Computed values

r²SCAN+SOC gives Sc6In2N (111) (Fm-3m, No. 225) (15.4 Å thick layer) (remark: doubtful: it includes the strain energy of another functional's geometry) a surface energy σ of 1.3 J/m². Experiment gives Y2O3 (Ia-3) a formation enthalpy of -1905.3 kJ/mol (298 K). PBEsol gives cubic Y2O3 a formation enthalpy of -3.7 eV per atom. PBEsol predicts that ordered Mg0.2Cd0.8Se (100) (I-4, No. 82) (4.8 Å thick layer) has a surface energy σ of 0.5 J/m². r²SCAN+D3(BJ) gives an ultrathin sheet of ordered Hf0.6Zr0.4SSe (Cm, No. 8) (thickness 1 layer) a mean nearest-neighbour distance of 2.581 Å, a distance between the outermost atomic planes of 3.282 Å, a cell parameter a of 3.710 Å and a b of 32.07 Å. BEEF-vdW predicts that Ta4Au (010) (Fmmm, No. 69) (9.0 Å thick layer) has a near-Fermi-level density of states (DOS, window half-width ≈ 0.2 eV) of 0.842 states/eV per atom. PBEsol+DMFT predicts that Y2Fe3RuAs2P2 (C2) has a largest lasting magnetic moment of any d shell in the paramagnetic regime of 0.254 μ_B, a largest instantaneous d-shell moment m_inst of 1.703 μ_B and a quasiparticle mass enhancement factor m*/mb of 1.272. r²SCAN gives a slab model of the (101) surface of Ca3La4 (parent-cubic {771} orientation, thickness of about 11 Å, with replacement of the outermost calcium by lithium) a work function Φ of 2.8 eV. PBEsol gives substitutional Co on the Pd site (Co_Pd) in L12 TiPd3 (substituted fraction x = 1/24) a ΔE_sub of 0.6 eV. PET-OMAD-S (machine-learned potential) predicts that Pt5In (Cmmm) has a formation enthalpy of -0.2 eV per atom. HSE06 gives Ba2PbRuO6 (I4/m, No. 87) a highest spin moment of any atom of 1.955 μ_B. PBEsol+SOC predicts that FeRh2Pt (I-4m2) has a magnetic moment of 0.9 μ_B/atom. PBEsol gives a neutral Mg self-interstitial (Mg_i) in Ba2MgAu4Ge3 (P-4m2, No. 115) (30-atom simulation cell, with respect to the elemental phases) an E_form of 1.1 eV. optPBE-vdW gives SrNiCuSi (11-20) (R3m, No. 160) (6.1 Å thick layer) a work function Φ of 3.5 eV. HISS gives the (110) surface of Rb2KRhF6 (Fm-3m) (9.4 Å film) an ionization potential of 7.1 eV. HSE03 predicts that ZrTa2AlC2 (P63/mmc, No. 194) (remark: doubtful: the average over energy may be far from the value at the Fermi level itself, and can even change the other way) has a near-Fermi-level density of states (DOS, window half-width ≈ 0.4 eV) of 0.249 states/eV per atom. r²SCAN gives ordered PdAl0.9375Ga0.0625 (Fm-3m, No. 225) a near-Fermi-level density of states (DOS, window half-width ≈ 0.4 eV) of 0.322 states/eV per atom. HSE12s gives substitutional Au on the Pd site (Au_Pd) (site 1 of 2) in TiAl3-type VPd3 (substituted fraction x = 1/24) a near-Fermi-level density of states (DOS, window half-width ≈ 0.4 eV) of 0.397 states/eV per atom, a degree of spin polarisation around EF of 1.52 % and a highest spin moment of any atom of 2.336 μ_B. MS2 gives KLi2As (010) (Pmmn, No. 59) (9.9 Å thick layer) an ionization potential of 3.1 eV. r²SCAN+rVV10 gives Sr2AuSb (Fm-3m, No. 225) an average volume per atom of 30 Å3/atom. r²SCAN predicts that CaLa4Te5 (I4/mmm, No. 139) has an average volume per atom of 34 Å3/atom. HSE06 predicts that Ag3AuHg2O8 (P-1, No. 2) (remark: doubtful: it includes the strain energy of another functional's geometry) has an energy of mixing ΔE_mix (reference states: Ag2HgO4 and Au2HgO4, both in space group I41/a) of -2.561 meV/atom. BEEF-vdW gives Zr3RhPd2Al3 (10-10) (P-62m, No. 189) (18.5 Å thick layer) a near-Fermi-level density of states (DOS, window half-width ≈ 0.2 eV) of 0.771 states/eV per atom. HSE06 predicts that KLi2Sb (Pmmn, No. 59) has an average volume per atom of 27 Å3/atom. When CoSe2 (Pa-3) is measured, the volume is 16.76 Å³/atom (diffraction). MACE-MPA-0 (machine-learned potential) predicts that CoSe2 (C2/m, No. 12) has an average volume per atom of 18 Å3/atom. HSE06 gives the (110) surface of GdP (Fm-3m) (10.0 Å film) a magnetic moment of 3.5 μ_B/atom. MACE-MPA-0 (machine-learned potential) gives Ba2PtNi (R3m, No. 160) a second-order elastic constant C44 of 3.37 GPa and a ν (Hill average) of 0.300. PBEsol gives YCuW2O8 (P-1, No. 2) an onset energy of strong light absorption (abs. coeff. 10/μm) of 1.941 eV, a RI at 589 nm of 2.699, a RI at 193 nm of 1.765 and a 193 nm extinction coefficient of 1.046. PET-OMat-S (machine-learned potential) predicts that substitutional Fe on the Ni site (Fe_Ni) in Pt5NiP (P4/mmm, No. 123) (substituted fraction x = 1/4) has a ΔE_sub of -0.7 eV. HSE06 predicts that a neutral In-on-Pd antisite (next to 3 Hf, 3 In, 4 Pd and 1 Zr) in HfZrPd4In2 (P-6m2) (32-atom cell) has a near-Fermi-level density of states (DOS, window half-width ≈ 0.4 eV) of 0.405 states/eV per atom. r²SCAN gives CdTe (001) (Pnma, No. 62) (15.3 Å thick layer) a surface energy σ of 0.2 J/m². r²SCAN gives the (100) surface of PdAu4In (C2/m) (17.4 Å film) a mean nearest-neighbour distance of 2.831 Å, a distance between the top and bottom atomic planes of the slab of 15.89 Å and a separation of the closest pair of atoms of 2.782 Å. PBEsol gives substitutional Nb on the vanadium site (Nb_V) (site 2 of 3) in V5Pd (C2/m, No. 12) (substituted fraction x = 1/20) a near-Fermi-level density of states (DOS, window half-width ≈ 0.4 eV) of 1.043 states/eV per atom.